monoclinic Ag3CuAu2Sn2 (space group Pm); PW91; density of states within about 0.2 eV of the Fermi level: 0.272 states/eV per atom
orthorhombic AuCdSi8 (space group Cmmm); PBE; formation energy: 0.26 eV/atom
orthorhombic V2NbMoO8 (space group Cmmm); PBE; density of states within about 0.4 eV of the Fermi level: 0.503 states/eV per atom; spin polarisation near the Fermi level: 58.14 %; largest spin moment on one atom: 1.408 μB
rhombohedral RbYS2 (space group R-3m); RPBE; mean electron effective mass: 0.63 m_e
SrInSn (space group P63/mmc); vdW-DF-C09; bulk modulus: 37 GPa
cubic NiCu2Al (space group F-43m), at 1.5 GPa; WC; lowest optical phonon at the zone centre (negative if imaginary): 184.0 cm⁻¹
HfF2Br2 (space group Cmmm); PBE+D3(BJ) (remark: doubtful); mean electron effective mass: 1.17 m_e
rhombohedral Mg4Zn3O7 (space group R-3m), +2.4% biaxial strain in the (0001) plane; PBE; hole mass (harmonic mean over directions): 1.359 m_e; energy relative to the unstrained cell: 11.45 meV/atom; mean in-plane stress, positive in tension: 7.465 GPa
YSc4N5 (space group Immm), -0.8% biaxial strain in the (001) plane; PBEsol; volume: 11.7 Å³/atom
tetragonal LaFePtGe2 (space group I-4m2); MACE-MPA-0 (machine-learned potential); volume: 18.8 Å³/atom
tetragonal GeO2, +1.5% uniaxial strain along [110], other dimensions held; PBE (remark: without LO-TO splitting); highest zone-center phonon frequency: 771 cm-1; vs observed: unstrained GeO2 (rutile-type, P42/mnm): highest zone-centre phonon 873 cm⁻¹ (300 K, micro-Raman spectroscopy)
orthorhombic In2GaP3 (space group Imm2), -1.6% uniaxial strain along [010]; HSE06@PBE; calculated band gap: 1.63 eV
Li2GeS3 (space group Cmc21); PBEsol; mean electron effective mass: 0.66 m_e
rhombohedral KNbO3 (space group R3m), -2% uniaxial strain along [11-20]; PBEsol; mean electron effective mass: 0.47 m_e
Na3NbO8 (space group I-42m); MACE-MPA-0 (machine-learned potential); formation energy: -1.48 eV/atom
rutile-type ZrO2 (space group P42/mnm); PBEsol; energy relative to the Pca21 structure: 58.63 meV/atom